DFT results

(11-20)-oriented ordered W0.5Mo0.5N surface (P3m1), slab thickness = 4.4 Å by r²SCAN → vacuum work function 3.59 eV
VCrTe3 (R-3) by GGA-PBE → density ρ 6.422 g cm⁻³, ⟨dNN⟩ 2.745 Å, lattice parameter a 6.852 Å, c-axis lattice parameter 18.53 Å, average distance d_avg from V to the 6 nearest atoms 2.767 Å, average distance d_avg from Cr to the 6 nearest atoms 2.755 Å
(100)-oriented D023-ZrGa3 surface, slab thickness = 4.0 Å by r²SCAN → vacuum work function 3.94 eV
alpha-germanium(II) sulfide by LDA+SOC → calculated minimum direct band gap 1.044 eV [measured: smallest direct gap = 1.6 eV (single crystal, room-temperature absorption)]
AsVO4 (Cmcm) by revTPSS (remark: doubtful: it includes the strain energy of another functional's geometry) → E_form -1.61 eV per atom
CoNiGeSi (Pmc21) by DFT-LDA (remark: doubtful: it includes the strain energy of another functional's geometry) → E_form -0.50 eV per atom
WMoS3Te, Ta substitutional on W (Ta_W) in a sheet, doped with 16.7% tantalum by TPSS → calculated largest energy gap near the Fermi level 1.246 eV, calculated electronic gap between occupied and empty levels 0.000 eV
(10-10)-oriented TiPdGe surface (P-62m), slab thickness = 15.4 Å by GGA-PBE → DOS near EF (about ±0.2 eV) 0.768 states/eV per atom
δ-iron monoselenide by GGA-PBE → DOS near EF (about ±0.2 eV) 1.107 states/eV per atom, average vF 2.980 10⁵ m/s, spin polarization P close to the Fermi level -43.00 %, largest single-site spin moment (m_max) 2.287 μ_B
(010)-oriented FeNiB2 surface (P2_1/m), slab thickness = 7.5 Å by GGA-PBE (remark: doubtful: it includes the strain energy of another functional's geometry) → surface energy per unit area 3.07 J/m^2
(010)-oriented MgPbS2 surface (Pmmn), slab thickness = 14.2 Å by HSE06@PBE → calculated minimum direct band gap 2.228 eV
HfZr6C2N5 (P1), neutral Zr vacancy (V_Zr) (site 5 of 6), 28-atom simulation cell by GGA-PBE → average outward displacement of the defect's nearest neighbors 0.113 Å, max. displacement of host atoms 0.140 Å
Pb5Sn2S4Se3 (Imm2) by DFT-LDA (remark: doubtful: it includes the strain energy of another functional's geometry) → E_form -0.52 eV per atom
L12 Ag3Au (Pm-3m), neutral B interstitial (B_i), 32-atom supercell, Au-rich conditions by PET-OMAD-S (machine-learned potential) → formation energy 1.90 eV
CuPt-ordered GaAlAs2 (R3m), (11-20) surface, 6.0 Å film by HSE06@PBE → calculated band gap 0.82 eV
monoclinic Cr5Te8 by HSE → largest single-site spin moment (m_max) 3.290 μ_B
(11-20)-oriented SrGaSiH surface (P3m1), slab thickness = 4.2 Å by r²SCAN → slab thickness d between the centres of the outermost atoms 4.336 Å
SnSi4GeN8 (Pm) by PET-OMat-S+D3(BJ) (machine-learned potential) → mean atomic volume 11.7 A^3/atom
Zr2TiSnO8 (I-4m2) by rigid-ion Morse (force field) → mean atomic volume 12.9 A^3/atom
(001)-oriented Sr2CuO4 surface (I4/mmm), slab thickness = 18.3 Å by GGA-PBEsol → surface energy per unit area 0.58 J/m^2
BiSb3SeTe5 (Cm) by PBE+D4 (remark: doubtful: the gap is so narrow that the bands may be crossed or inverted) → calculated band gap 0.08 eV
In2Ga4SeS5, sheet by HSE → valence band maximum below the vacuum level 6.50 eV
Al2SiO5 (Pnnm), Zn substituting for Al (5-fold site), 1 in 8 by GGA-PBE → lattice parameter a 7.946 Å, unit-cell parameter b 8.003 Å, c-axis lattice parameter 5.655 Å, ⟨dNN⟩ (dopant site, 5-fold coordination) 1.966 Å, relative variation of the volume per atom 1.909 %
MnCoF4, slab model of the (100) surface, thickness ≈ 10 Å, indexed as {110} in the underlying tetragonal cell, H substituted for the outermost F by GGA-PBEsol → vacuum work function 4.37 eV